{"compound": "Cl6 Ga1 In1", "space_group": "C2", "method": "evGW@r2SCAN", "theoretical E_gap [eV]": 7.1}
{"compound": "Ga3 Pd1 Sn2 Zn3", "space_group": "P-62m", "method": "GGA-PBEsol", "density ρ [g/cm3]": 7.484, "average nearest-neighbor distance [angstrom]": 2.654, "a [angstrom]": 7.512, "lattice parameter c [angstrom]": 3.401, "average Zn-site bond length (first coordination sphere) [angstrom]": 2.642}
{"compound": "Cd1 Cu2 Pb1 Te4", "space_group": "I-42m", "method": "PBEsol+D3", "density of states within about 0.2 eV of the Fermi energy [states/eV per atom]": 0.257}
{"compound": "Ag1 Cu7", "space_group": "Fm-3m", "method": "GGA-PBEsol", "density of states within about 0.2 eV of the Fermi energy [states/eV per atom]": 0.317}
{"compound": "Sc1 Si1 Sm1", "space_group": "I4/mmm", "system": "(100) plane strained biaxially by -2.4%", "lab value": "unstrained Sc1 Si1 Sm1 (I4/mmm): volume 23.48 Å³/atom (diffraction)", "method": "SevenNet-l3i5 (machine-learned potential)", "volume [Å³ per atom]": 23}
{"compound": "Al1 Ta5 W4", "space_group": "P4/mmm", "method": "GGA-PBEsol", "bulk modulus K [GPa]": 238}
{"compound": "Al1 Co2 Ga1 Hf2 Ir2", "space_group": "P-4m2", "system": "-2.4% biaxial strain parallel to (001), zero out-of-plane strain", "method": "PBEsol+DMFT", "largest local d moment surviving at long times in the paramagnet [Bohr magnetons]": 0.612, "largest instantaneous d-shell moment m_inst [Bohr magnetons]": 1.479, "m*/m_band": 1.994}
{"compound": "Gd2 Pt5 Si2", "space_group": "P4/mmm", "method": "HSE", "bulk modulus K [GPa]": 161}
{"compound": "Ga2 S1 Se3 Zn1", "space_group": "P1", "method": "GGA-PBEsol", "me* [m_e]": 0.15}
{"compound": "C1 Cr4 S1 Zn2", "space_group": "P-3m1", "method": "GGA-PBEsol", "remark": "not the ground state", "density ρ [g/cm3]": 6.882, "average nearest-neighbor distance [angstrom]": 2.240, "a [angstrom]": 2.778, "lattice parameter c [angstrom]": 13.82, "mean distance between the sulfur site and the 6 closest atoms [angstrom]": 2.300}
{"compound": "TiFe2Ge", "space_group": "Fm-3m", "system": "on the lattice of HfFe2Ge", "method": "LDA", "remark": "doubtful", "Poisson's ratio (Voigt–Reuss–Hill average)": 0.239, "longitudinal sound velocity vl (polycrystalline) [km/s]": 6.133, "transverse acoustic velocity vT in polycrystalline form [km/s]": 3.591, "θD^el [K]": 509.8}
{"compound": "C3 Pb1 Si6", "space_group": "R3m", "method": "GFN1-xTB (tight binding)", "theoretical E_gap [eV]": 0.0}